DFT results

Crystal	Space group	Functional	Remark	Formation energy from the elements [eV atom⁻¹]	expt.
NaBrO3	P213	BEEF-vdW	-	-0.57	formation enthalpy = -334.1 kJ/mol, or -0.6925 eV/atom (298.15 K, National Bureau of Standards evaluation of thermochemical measurements)
tetragonal Cs₂PdSe₈	I4₁/acd	vdW-DF3-opt2	-	-0.48	-
orthorhombic GdScO₃	Pnma	LAK	-	-3.78	-
2D layered perovskite Cs₃Sb₂I₉	-	BEEF-vdW	-	-0.95	-
MoF5	C2/m	vdW-DF3-opt2	-	-2.56	formation enthalpy = -1387.4 kJ/mol (monoclinic, 298 K)
Co2MnSn	Fm-3m	OFR2	-	-0.14	formation enthalpy = -62.41 kJ/mol (powder, 298 K, high-temperature direct synthesis calorimetry)
trigonal RbFeMo₂O₈	P-3m1	GGA-PBEsol	-	-1.89	-
marcasite-type OsP₂	Pnnm	rev-vdW-DF2	-	-0.54	formation enthalpy = -31.5 kcal/mol (298 K)
ilmenite-type NaBiO₃	-	PBE0	-	-1.11	-
orthorhombic Ag₂GeS₃	Cmc2₁	GGA-PBE	-	-0.22	formation enthalpy = -198 kJ/mol, or -0.342 eV/atom (298 K, EMF)
B2 CsCl	-	HSEsol	-	-2.10	formation enthalpy = -442.8 kJ/mol (298 K)
ICl	P21/c	MS2	it relaxed far from the starting structure	-0.21	formation enthalpy = -8.44 kcal/mol (α, 298 K)
monoclinic TaNi₃	-	r2SCAN+rVV10, corrected for spin-orbit coupling	-	-0.35	-
monoclinic Bi₃O₄Cl	C2/c	BEEF-vdW	-	-1.29	-
FeB-type YNi	Pnma	MS2	-	-0.33	-
Heusler Co₂TiAl	Fm-3m	GGA-PBE	-	-0.62	formation enthalpy = -220 kJ/mol (powder, 298 K, high-temperature direct synthesis calorimetry)